[r2SCAN+rVV10] O12Tl6W [R-3]: volume = 13 Å3/atom
[mBEEF] PtSbZn [F-43m]: volume = 19 Å3/atom
[TM] AlGaTe5 [I-4]: volume = 30 Å3/atom
[OFR2] hcp gold, under uniaxial strain of -0.5% in the [11-20] direction: volume = 17 Å3/atom [experiment: unstrained Au (P63/mmc): volume 17.77 Å³/atom (diffraction)]
[DFT (r2SCAN)] Ca3Zn2Ga [P4/mmm]: volume = 24 Å3/atom
[hybrid DFT (HSE06)] BaCaAu4Si4 [Cmmm]: volume = 20 Å3/atom
[DFT (r2SCAN)] NaCuC2 [P4/mmm]: volume = 17 Å3/atom
[PET-OMAD-S (machine-learned potential)] rock-salt burnt lime: volume = 14 Å3/atom [experiment: volume 13.94 Å³/atom (298 K, diffraction)]
[hybrid DFT (HSE06)] CdMgS3Zn [Cm]: volume = 23 Å3/atom
[hybrid DFT (HSE06)] AsB4PSb2 [R3m]: volume = 15 Å3/atom
[hybrid DFT (HSE06)] SbTiZn [P4/nmm]: volume = 19 Å3/atom
[DFT (r2SCAN)] delafossite AgInO2 [R-3m], -1.2% uniaxial strain along [1-100]: volume = 15 Å3/atom [experiment: unstrained AgInO2 (R-3m): volume 14.63 Å³/atom (diffraction)]